DFT results

GaAl3As4 (P2/m), +2% biaxial strain in the (100) plane by GFN1-xTB (tight binding) (remark: doubtful: it relaxed to a cell whose proportions differ from the given one's by over 8%) → energy relative to the unstrained cell 6.011 meV/atom, mean in-plane stress, positive in tension 2.635 GPa
Cu₇InO₄ (C2/m, #12), +2.25% (001) biaxial strain by PBEsol (remark: without LO-TO splitting) → highest zone-center phonon frequency 646 cm⁻¹
Ga₂NP (P3m1, #156), constrained to the Al₂NP lattice by PET-OMat-S (machine-learned potential) (remark: without LO-TO splitting) → highest zone-center phonon frequency 571 cm⁻¹
hexagonal-diamond Ge (P6₃/mmc, #194), +3.6% (101̄0) biaxial strain by r2SCAN → volume 24.2 Å³ per atom [measured: unstrained Ge (Fd-3m): volume = 22.63 Å³/atom (298 K, diffraction)]
Nb₂SrC₂ (P2/m, #10), -1% (010) biaxial strain by TPSS → density of states within about 0.2 eV of the Fermi level 0.480 states/eV per atom
GaInN₂ (Cm, #8), [001] axis strained uniaxially by -1.5% by PBEsol → longest distance from In to its first shell of neighbours 2.166 Å, mean transverse strain 0.445 %
In3PSb2 (I4/mmm), at 2 GPa by PBE → volume 25.7 Å³ per atom
PbSn₂Si (Pmm2, #25), -0.75% (001) biaxial strain by LDA → volume 29.9 Å³ per atom
ZrTe₂, two-dimensional crystal, biaxial strain ε_∥ = +1.5% by LDA (remark: without LO-TO splitting) → highest zone-center phonon frequency 215 cm⁻¹
HgMnTe2 (P-3m1) by PBEsol (remark: doubtful) → lattice constant a 3.631 Å, lattice constant c 8.994 Å, mean distance from the Hg site to its 8 nearest neighbours 3.605 Å
Ge₃C₂Si (P6₃/mmc, #194) by PET-OMAD-S (machine-learned potential) → formation energy 0.86 eV per atom
Al₃CoIr₄ (P3m1, #156) by PET-OMat-S (machine-learned potential) → volume 13.9 Å³ per atom
Fe₃SSe₂ (Cmcm, #63), constrained to the Cu₃SSe₂ lattice by PBEsol → density of states within about 0.4 eV of the Fermi level 1.085 states/eV per atom, spin polarisation near the Fermi level -36.81 %, largest spin moment on one atom 2.750 μB
Zn₂MgO₃ (P3m1, #156) by PBEsol → formation energy -1.89 eV per atom
ZnMg₄O₅ (R3̄m, #166), +1.5% (101̄0) biaxial strain by PBE → calculated band gap 3.01 eV
InAlO3 (I4/mcm), on the lattice of LaAlO3 by PBEsol → mean distance to the nearest neighbour 2.008 Å, mean distance from the In site to its 12 nearest neighbours 2.692 Å
α-SnO (P4/nmm, #129), +1% (001) biaxial strain by rVV10 → calculated band gap 0.49 eV [measured: unstrained SnO (P4/nmm): band gap = 0.7 eV]
InSc₃N₄ (Pm3̄m, #221) by PBEsol → bulk modulus 206 GPa
NbRuO₄ (Cmmm, #65) by PBE → density 6.231 g/cm³, mean distance to the nearest neighbour 2.014 Å, lattice constant a 6.697 Å, lattice constant b 6.736 Å, lattice constant c 3.048 Å, mean distance from the Ru site to its 6 nearest neighbours 2.036 Å
ZrS2 (P21/c) by rSCAN (remark: doubtful: it includes the strain energy of another functional's geometry) → energy relative to the P42/nmc structure -173.9 meV/atom
Zr₃TiO₈ (I4/mmm, #139), under an applied pressure of 4 GPa by r2SCAN → volume 10.4 Å³ per atom
TbFe3Ge9 (R32) by PBE → formation energy -0.12 eV per atom
Mo₅WN₆ (C2/m, #12), +3% [001] uniaxial strain, lateral dimensions fixed by PBEsol → mean distance to the nearest neighbour 2.182 Å, shortest distance from W to its first shell of neighbours 2.176 Å, longest distance from W to its first shell of neighbours 2.179 Å
InLiCs₂Cl₆ (P4/mmm, #123), [110] axis strained uniaxially by +3.6% by PBEsol → energy relative to the unstrained cell 4.085 meV/atom, uniaxial stress, positive in tension 1.325 GPa
AsTaO₄ (Cmmm, #65) by LDA → volume 11.9 Å³ per atom
ZnMgO₂ (R3m, #160), +1.5% (0001) biaxial strain by PBE → lowest optical phonon at the zone centre (negative if imaginary) 123.4 cm⁻¹, mean electronic relative permittivity 3.884
Li8TiO6 (R-3), at 9 GPa by PBEsol (remark: doubtful) → mean electron effective mass 3.53 electron masses
GaAl₃Ta₂Sc₂Si₄ (C2, #5), -1% (001) biaxial strain by PBE → volume 16.4 Å³ per atom
NbLiO₂ (P6₃/mmc, #194), +2% (0001) biaxial strain by PBE → calculated smallest direct gap 1.562 eV
TiHfSi₂ (Pmn2₁, #31) by PBE → formation energy -0.78 eV per atom
L10 GaMn, under an applied pressure of 3 GPa by r2SCAN (remark: without LO-TO splitting) → highest zone-center phonon frequency 261 cm⁻¹
Ti₂BaSb₂S (P4/mmm, #123), [001] axis strained uniaxially by +1.6% by PET-OMat-S (machine-learned potential) → volume 25.0 Å³ per atom